{"compound": "Mo1 S2 Se2 Ta1", "space_group": "P-6m2", "method": "LDA", "mean density of states in a window of roughly ±0.2 eV centred on EF [states/eV per atom]": 0.465}
{"compound": "Al1 As1 Ga2 P2", "space_group": "I-4m2", "system": "fixed In2AlP2As cell", "method": "PBEsol", "mean nearest-neighbour distance [Å]": 2.503, "mean bond length between the Ga site and its 4 nearest neighbours [Å]": 2.525}
{"compound": "Bi2 O2 Te1", "space_group": "I4/mmm", "method": "RPBE", "computed Eg [eV]": 0.00}
{"compound": "body-centered tetragonal Sn", "space_group": "I4/mmm", "method": "r2SCAN", "D_calc [g/cc]": 7.229, "mean nearest-neighbour distance [Å]": 3.320, "unit-cell parameter a [Å]": 3.529, "c lattice constant [Å]": 4.378, "mean bond length between the Sn site and its 12 nearest neighbours [Å]": 3.390, "experiment": "a = 3.182, c = 5.831 Å (diffraction); Sn (phase not stated): density 7.3 g/cm³ (293 K, higher of two allotrope values)"}
{"compound": "Cd1 S1 Se1 Zn1", "space_group": "P3m1", "system": "under biaxial strain of -1% in the (0001) plane", "method": "Stillinger-Weber (force field)", "elastic strain energy [meV atom⁻¹]": 2.034, "average in-plane normal stress (+ tensile, − compressive) [GPa]": -1.370}
{"compound": "Fe4 S1 Te3", "space_group": "Pmm2", "system": "under biaxial strain of -1% in the (100) plane", "method": "PBEsol", "unit-cell parameter a [Å]": 3.599, "b lattice parameter [Å]": 7.158, "c lattice constant [Å]": 6.139, "D_calc [g/cc]": 6.702, "mean nearest-neighbour distance [Å]": 2.341, "d_min(Te–first shell) [Å]": 2.481}
{"compound": "InAlPAs", "space_group": "Pmm2", "method": "r2SCAN", "formation energy per atom [eV atom⁻¹]": -0.52}
{"compound": "Al1 Nb1 O4", "space_group": "P-4m2", "method": "SevenNet-l3i5 (machine-learned potential)", "volume [A^3/atom]": 10.2}
{"compound": "O2 Si1", "space_group": "I4_1/amd", "method": "SCAN", "E − E(P213) [meV atom⁻¹]": 190.1}
{"compound": "Al2 As1 Sb1", "space_group": "Cm", "system": "Cm ordered phase, 50% dissimilar pairs", "method": "MACE-MPA-0 (machine-learned potential)", "volume [A^3/atom]": 26.4}
{"compound": "MnO", "space_group": "R-3m", "method": "PBEsol", "mh* (harmonic average over directions) [m_0]": 0.692, "largest single-site spin moment (m_max) [Bohr magnetons]": 4.263, "experiment": "ordered moment 4.7 μB (NaCl type, rhombohedrally distorted, for Mn)"}
{"compound": "Ir5 Mo7 Pt3 W1", "space_group": "Pm", "system": "uniaxially strained by -1% along [001]", "method": "r2SCAN+rVV10", "mean density of states in a window of roughly ±0.4 eV centred on EF [states/eV per atom]": 0.555, "elastic strain energy [meV atom⁻¹]": 2.241, "applied uniaxial stress (σ > 0 for tension) [GPa]": -4.712}
{"compound": "Cl9 K3 Sb2", "space_group": "P321", "system": "under biaxial strain of -3% in the (0001) plane", "method": "PBEsol", "mh* (harmonic average over directions) [m_0]": 0.873, "elastic strain energy [meV atom⁻¹]": 2.718, "average in-plane normal stress (+ tensile, − compressive) [GPa]": -0.413}
{"compound": "zinc-blende CdS", "method": "r2SCAN", "remark": "doubtful: it includes the strain energy of another functional's geometry", "E − EWZ [meV atom⁻¹]": 2.51}
{"compound": "Al4 Cu1 Ni1", "space_group": "P4/mmm", "method": "vdW-DF-cx", "remark": "doubtful: it includes the strain energy of another functional's geometry", "formation energy per atom [eV atom⁻¹]": -0.16}
{"compound": "InBP2", "space_group": "P-4m2", "method": "PET-OMat-S (machine-learned potential)", "C44 [GPa]": 61.42, "Hill-averaged Poisson ratio": 0.288, "Vickers hardness (empirical model) [GPa]": 6.904, "longitudinal wave velocity of the polycrystalline aggregate [km s⁻¹]": 5.967, "polycrystalline shear wave velocity [km s⁻¹]": 3.255, "Debye temperature from elastic wave velocities [K]": 412.1}